DFT results

[rev-vdW-DF2] O2PbS2SrZn2 (P3m1): calculated smallest direct gap = 2.242 eV
[DFT (LDA)] stishovite (SiO2) (P42/mnm), (001) surface, 9.4 Å film: calculated smallest direct gap = 2.584 eV [measured: bulk SiO2 (P42/mnm): optical gap 8.75 eV (single crystal, 290 K, optical absorption threshold)]
[sX-LDA] ordered GeS0.25Se0.75 (P21/m): calculated smallest direct gap = 1.309 eV
[DFT-PBEsol] BiCl6Li2Rb (R-3): calculated smallest direct gap = 3.786 eV
[DFT-PBEsol] Bi2Co2ScTa (Pmn21), (100) facet, film 4.3 angstroms in thickness (remark: doubtful: the gap is so narrow that the bands may be crossed or inverted): calculated smallest direct gap = 0.321 eV
[DFT (LDA)] Ge2Sb2Se5 (P-3m1) (remark: doubtful: the gap is so narrow that the bands may be crossed or inverted): calculated smallest direct gap = 0.130 eV
[DFT (LDA)] arsenic dioxide (Pnma), atomically thin sheet, 2-layer: calculated smallest direct gap = 3.330 eV
[DFT-PBEsol] KLiS (P4/nmm), (100) facet, film 4.3 angstroms in thickness: calculated smallest direct gap = 1.968 eV